r2SCAN+rVV10 run on rubidium sulfide Rb2S3 (Cmc21) finished: average volume per atom = 29.5 Å³ per atom; vs experimental value: volume = 30.28 Å³/atom (diffraction)
r2SCAN+rVV10 run on rubidium calcium iodide RbCaI3 (Pnma) finished: average volume per atom = 40.8 Å³ per atom
r2SCAN run on Li4TiGe3B4O16 (P2) finished: average volume per atom = 10.2 Å³ per atom
r2SCAN run on NaAl(TeO3)F2 (P21/c) finished: average volume per atom = 14.0 Å³ per atom
r2SCAN+rVV10 run on K2SnSi2O7 (R-3) finished: average volume per atom = 13.4 Å³ per atom
r2SCAN run on Bi2FeCrO6 (R3) finished: average volume per atom = 12.2 Å³ per atom
r2SCAN run on platinum silver hydride Pt2AgH (P3m1) finished: average volume per atom = 12.9 Å³ per atom
PBE+U run on magnesium manganese fluoride MgMn2F6 (R3) finished: average volume per atom = 14.3 Å³ per atom
optB86b-vdW run on tin oxide Sn3O4 (C2/m) finished: average volume per atom = 16.6 Å³ per atom
PBEsol run on Sc2MgAu intermetallic (Fm-3m) finished: average volume per atom = 20.0 Å³ per atom
r2SCAN run on orthorhombic Li4SnS4 finished: average volume per atom = 19.8 Å³ per atom
r2SCAN run on InSiTe3 (R-3) finished: average volume per atom = 32.9 Å³ per atom